{"formula": "Ti3Bi", "sg": "#194", "xc": "PET-MAD-S 1.6 (machine-learned potential)", "volume per atom [Å³ per atom]": 18.7}
{"formula": "CoAl", "sg": "#198", "xc": "DFT (LDA)", "electronic density of states near the Fermi level (within about 0.2 eV) [states/eV per atom]": 0.776}
{"formula": "SbNS2Cl6", "sg": "#71", "case": "external pressure of 1.5 GPa", "xc": "HISS", "theoretical smallest valence-to-conduction band gap at the same k-point [eV]": 3.243}
{"formula": "Ga5P2As2Sb", "sg": "#119", "case": "in the In5P2As2Sb lattice", "xc": "DFT-HSE06", "theoretical band-gap energy [eV]": 0.00}
{"formula": "SrCO3", "sg": "#40", "xc": "mBJ", "CBM effective mass [m₀]": 2.09}
{"formula": "ZrMo3Se2Te6", "sg": "#156", "xc": "r2SCAN+rVV10", "ΔHf [eV atom⁻¹]": -0.54}
{"formula": "TlPbGaF6", "sg": "P3", "xc": "DFT-PBEsol", "ΔHf [eV atom⁻¹]": -2.35}
{"formula": "Mg2In3GaO8", "sg": "#166", "xc": "PET-OMAD-S (machine-learned potential)", "Hill-averaged shear modulus GH [GPa]": 57.07, "modulus of elasticity (Hill average) [GPa]": 151.2, "elastic stiffness constant C11 [GPa]": 228.7, "elastic stiffness constant C12 [GPa]": 104.8, "elastic stiffness constant C13 [GPa]": 99.34, "elastic stiffness constant C33 [GPa]": 232.9}
{"formula": "Zr3GeO8", "sg": "#121", "xc": "PET-MAD-S 1.6 (machine-learned potential)", "lattice thermal conductivity at 300 K, averaged over x, y and z [W m-1 K-1]": 4.605, "phonon thermal conductivity perpendicular to the c-axis at 300 K [W m-1 K-1]": 5.069, "c-axis κ_lat at 300 K [W m-1 K-1]": 3.677, "average lattice thermal conductivity of the isotopically pure crystal at 300 K [W m-1 K-1]": 4.638}
{"formula": "BaCaAu2Sb2", "sg": "#164", "xc": "PET-MAD-S 1.6 (machine-learned potential)", "Hill-averaged shear modulus GH [GPa]": 30.07, "modulus of elasticity (Hill average) [GPa]": 76.10, "elastic stiffness constant C11 [GPa]": 125.7, "elastic stiffness constant C12 [GPa]": 54.23, "elastic stiffness constant C13 [GPa]": 24.53, "elastic stiffness constant C33 [GPa]": 66.08}
{"formula": "B1 HfN", "xc": "HSE03", "volume per atom [Å³ per atom]": 11.6, "experiment": "volume 11.53 Å³/atom (diffraction)"}
{"formula": "HfZrZn2Cu2Al2", "sg": "P-4m2", "xc": "r2SCAN+SOC", "volume per atom [Å³ per atom]": 15.4}
{"formula": "MgScZr", "sg": "#156", "xc": "DFT-r2SCAN", "electronic density of states near the Fermi level (within about 0.2 eV) [states/eV per atom]": 1.052, "Drude ħω_p (rms average over x, y and z) [eV]": 2.572, "intraband plasma frequency ωp (E ∥ ab) [eV]": 2.885, "Drude plasma frequency for light polarized along c [eV]": 1.791, "product of resistivity and electron mean free path, averaged over directions [10⁻¹⁶ Ω m²]": 18.78, "product of resistivity and electron mean free path in the ab plane [10⁻¹⁶ Ω m²]": 15.23}
{"formula": "YScV2O8", "sg": "I-4", "case": "+1.5% biaxial strain in the (001) plane, other dimensions held", "xc": "DFT-r2SCAN", "theoretical band-gap energy [eV]": 2.85}
{"formula": "Ag2TeBr6", "sg": "#148", "xc": "r2SCANh", "theoretical band-gap energy [eV]": 3.01}
{"formula": "Li4Al4Si3Ge", "sg": "#215", "xc": "DFT-PBEsol", "ΔHf [eV atom⁻¹]": -0.24}